First-principles data

Within PBEsol, MoCrSi2 [P21, #4] is found to have a mean atomic volume of 13.1 Å³ per atom. HfZr2GeO8 [I-4, #82] (+0.5% biaxial strain in the (001) plane) was studied in PBEsol, where its mean atomic volume equals 10.9 Å³ per atom. TaPF [P3m1] (+2% uniaxial strain along [1-100]) was studied in LDA, where its mean atomic volume equals 15.5 Å³ per atom. BaSrTi2O6 [P4/mmm, #123] (+3% biaxial strain in the (001) plane) was studied in CHGNet 0.3.0+D3(BJ) (machine-learned potential), where its mean atomic volume equals 12.9 Å³ per atom. Within LDA, MgCd3Zn3Se7 [R3m, #160] (+1.5% biaxial strain in the (0001) plane) is found to have a mean atomic volume of 25.3 Å³ per atom. ordered Mg0.8Cd0.2O [I4/m, #87] was studied in PBE, where its mean atomic volume equals 10.5 Å³ per atom. SnO2 [C2/c, #15] was studied in LDA, where its mean atomic volume equals 15.6 Å³ per atom. When SnO2 (P42/mnm) is measured, the volume is 11.97 Å³/atom (diffraction). Within PBE, matlockite-type BaFI is found to have a mean atomic volume of 30.4 Å³ per atom. Experimentally, BaFI (P4/nmm) has a volume of 28.74 Å³/atom (diffraction).